## rock-salt GaTe (Fm-3m), 6 GPa
SCAN results
density of states within about 0.2 eV of the Fermi level: 0.327 states/eV per atom
mean Fermi velocity: 13.69 10⁵ m/s

## hexagonal VC (P-6m2)
PBEsol+SOC results
density of states within about 0.2 eV of the Fermi level: 0.790 states/eV per atom
largest spin moment on one atom: 0.560 μB
largest orbital moment on one atom, in size: 0.014 μB

## Ba4PtP (P2/m)
r2SCAN results
density of states within about 0.2 eV of the Fermi level: 0.623 states/eV per atom

## trigonal Ge3SSe3Te2 (P3m1), -1.2% isotropic strain within the (0001) plane
r2SCAN+rVV10 results
density of states within about 0.2 eV of the Fermi level: 0.485 states/eV per atom

## cubic UAuCu4 (F-43m)
r2SCAN results
remark: not the ground state
density of states within about 0.2 eV of the Fermi level: 1.315 states/eV per atom
spin polarisation near the Fermi level: 60.34 %

## cubic MoCr4Mg (F-43m)
r2SCAN+rVV10 results
density of states within about 0.2 eV of the Fermi level: 0.416 states/eV per atom

## Ni7Sn (Fm-3m)
PBEsol results
density of states within about 0.2 eV of the Fermi level: 1.416 states/eV per atom
spin polarisation near the Fermi level: -59.88 %
largest spin moment on one atom: 0.552 μB

## tetragonal Ta2Si (I4/mcm), +2.4% [110] uniaxial strain
r2SCAN results
density of states within about 0.2 eV of the Fermi level: 0.493 states/eV per atom
energy relative to the unstrained cell: 9.035 meV/atom
uniaxial stress, positive in tension: 7.494 GPa

## hexagonal Ti2SnN (P63/mmc)
r2SCAN results
density of states within about 0.2 eV of the Fermi level: 0.740 states/eV per atom

## rhombohedral Y4Ru2NiGa (R-3m), in the Sc4Ru2NiGa lattice
PBEsol results
density of states within about 0.2 eV of the Fermi level: 0.584 states/eV per atom

## MnRu3Ge4 (R3)
HSE06 results
density of states within about 0.2 eV of the Fermi level: 0.180 states/eV per atom
spin polarisation near the Fermi level: 2.08 %
largest spin moment on one atom: 3.867 μB

## hexagonal Hf3Zr3Ge2Si (P-62m)
r2SCAN+rVV10 results
density of states within about 0.2 eV of the Fermi level: 0.441 states/eV per atom

## TaRu2In (Fm-3m), +6.75% shear strain between [110] and [001]
LDA (VWN) results
remark: doubtful: the average over energy may be far from the value at the Fermi level itself, and can even change the other way
density of states within about 0.2 eV of the Fermi level: 0.128 states/eV per atom

## tetragonal HfFeNi6 (P4/mmm), +2% strain along [001], no Poisson relaxation
PBEsol results
density of states within about 0.2 eV of the Fermi level: 0.585 states/eV per atom
spin polarisation near the Fermi level: -38.43 %
largest spin moment on one atom: 3.057 μB
energy relative to the unstrained cell: 3.667 meV/atom
uniaxial stress, positive in tension: 5.558 GPa

## Mn3N2 (I4/mmm)
PBEsol results
remark: not the ground state
density of states within about 0.2 eV of the Fermi level: 0.704 states/eV per atom
spin polarisation near the Fermi level: -32.32 %
largest spin moment on one atom: 2.721 μB
magnetocrystalline anisotropy (positive for an easy axis): -0.172 meV/atom
magnetocrystalline anisotropy per volume (positive for an easy axis): -2.964 MJ/m³
orbital moment of the most magnetic element: -0.002 μB
measured: ordered moment 3.4 μB (for Mn, 11 K, neutron powder diffraction)

## monoclinic Ca4Ni4Al (C2/m)
r2SCAN+rVV10 results
remark: doubtful
density of states within about 0.2 eV of the Fermi level: 0.483 states/eV per atom

## rhombohedral Nb4W2PtCu (R-3m)
r2SCAN results
density of states within about 0.2 eV of the Fermi level: 0.973 states/eV per atom
shear modulus (Hill average): 60.27 GPa
Young's modulus (Hill average): 165.7 GPa
elastic constant C11: 319.2 GPa
elastic constant C12: 178.5 GPa
elastic constant C13: 162.6 GPa

## La2Mn2CGe2 (C2/m)
AM05 results
remark: doubtful: the average over energy may be far from the value at the Fermi level itself, and can even change the other way
density of states within about 0.2 eV of the Fermi level: 0.930 states/eV per atom

## hexagonal Nb2AlN (P63/mmc)
PBEsol results
density of states within about 0.2 eV of the Fermi level: 0.286 states/eV per atom
shear modulus (Hill average): 118.5 GPa
Young's modulus (Hill average): 298.4 GPa
elastic constant C11: 331.1 GPa
elastic constant C12: 136.4 GPa
elastic constant C13: 143.1 GPa

## tetragonal Ti3Cu4 (I4/mmm), -2.4% isotropic strain within the (001) plane
r2SCAN results
density of states within about 0.2 eV of the Fermi level: 0.407 states/eV per atom
spin polarisation near the Fermi level: -2.35 %
largest spin moment on one atom: 0.432 μB
energy relative to the unstrained cell: 11.20 meV/atom
mean in-plane stress, positive in tension: -4.923 GPa
measured: unstrained Ti3Cu4 (I4/mmm): ordered moment 0.17 μB (single crystal, for Ti, 5 K, single-crystal neutron diffraction)

## tetragonal Ti2WFe3 (P4/mmm)
r2SCAN results
remark: doubtful
density of states within about 0.2 eV of the Fermi level: 0.730 states/eV per atom
spin polarisation near the Fermi level: 13.08 %
largest spin moment on one atom: 1.978 μB

## tetragonal Ga3N2As (I-4m2)
HSE06 results
density of states within about 0.2 eV of the Fermi level: 0.053 states/eV per atom

## C54 TiGe2
r2SCAN results
density of states within about 0.2 eV of the Fermi level: 0.334 states/eV per atom

## orthorhombic Ta3C2 (Cmcm)
LDA results
density of states within about 0.2 eV of the Fermi level: 0.383 states/eV per atom